| Compound | Symmetry | System | Theory | Remark | Result | lab value |
|---|---|---|---|---|---|---|
| fluorite-type In$_{2}$Pt | - | - | RPBE | - | a-axis lattice constant 6.538 Å | a = 6.35 Å (C1 (fluorite or antifluorite type)) |
| polar orthorhombic (Pca21) ZrO2 with Sc on 12.5% of the cation sites and Ta on 12.5% of the cation sites | - | stress-free, one quasi-random Zr24Sc4Ta4O64 cell | LDA | not checked against measurements | unit-cell parameter a 5.187 Å; lattice constant b 4.982 Å; c-axis lattice constant 5.004 Å | - |
| wurtzite AlN with B on 16.7% of the cation sites | - | (0001) film at -3% biaxial strain, one quasi-random Al40B8N48 cell | PBEsol | not checked against measurements | unit-cell parameter a 2.934 Å; c-axis lattice constant 4.938 Å | - |
| wurtzite GaN containing 33.3 at.% gadolinium relative to total cations | - | (0001) film at +2% biaxial strain, one quasi-random Ga32Gd16N48 cell | PBEsol | not checked against measurements | unit-cell parameter a 3.473 Å; c-axis lattice constant 5.235 Å | - |
| rock salt AlN with Cr on 33.3% of the cation sites | - | stress-free, one quasi-random Al32Cr16N48 cell | PBEsol | not checked against measurements; an electronic state is unsure | unit-cell parameter a 4.076 Å | - |
| ThCr2Si2-type As$_{2}$BaRh$_{2}$ | - | - | r²SCAN | - | a-axis lattice constant 4.056 Å; c lattice constant 13.015 Å | a = 4.053, c = 12.77 Å (tetragonal ThCr2Si2 type, single crystal X-ray diffraction) |
| perovskite modification of LaLuO$_{3}$ | - | (001) film at +3% biaxial strain, space group P21/m, pseudocubic axes a ≤ b | r2SCAN+rVV10 | not checked against measurements | cell parameter a 4.275 Å; lattice parameter b 4.275 Å; c lattice parameter 4.060 Å; V/f.u. 74.14 Å³; average inter-octahedral bond angle at the shared anions 142.6 degrees; maximum lattice angle deviation from 90° 1.9 degrees | - |
| Pca2₁ HfO$_{2}$ with 3.12% Mg on cation sites, compensated by vacancies on 1.56% of O sites | - | (001) film at -1% biaxial strain, one quasi-random Hf31MgO63 cell | LDA | not checked against measurements | unit-cell parameter a 5.122 Å; lattice constant b 4.925 Å; c-axis lattice constant 5.043 Å | - |
| Si-doped wurtzite Al$_{0.75}$Sc$_{0.25}$N with Si on 6.25% of cation sites and charge-compensating vacancies on 2.08% of cation sites | - | (0001) film at +1% biaxial strain, one quasi-random Al32Sc12Si3N48 cell | r²SCAN | not checked against measurements | unit-cell parameter a 3.248 Å; c-axis lattice constant 4.956 Å | - |
| wurtzite Al$_{0.75}$Sc$_{0.25}$N containing 16.7 at.% yttrium relative to total cations | - | (0001) film at 0% biaxial strain, one quasi-random Al28Sc12Y8N48 cell | r²SCAN | not checked against measurements | unit-cell parameter a 3.354 Å; c-axis lattice constant 5.079 Å | - |
| B$_{2}$La$_{3}$N$_{3}$Ni$_{2}$ | I4/mmm, #139 | - | r²SCAN | - | a-axis lattice constant 3.759 Å; c lattice constant 19.905 Å | a = 3.712 Å (tetragonal) |
| wurtzite AlN containing 41.7 at.% chromium relative to total cations | - | stress-free, one quasi-random Al28Cr20N48 cell | r2SCAN+rVV10 | not checked against measurements; an electronic state is unsure | unit-cell parameter a 3.199 Å; c-axis lattice constant 4.837 Å | - |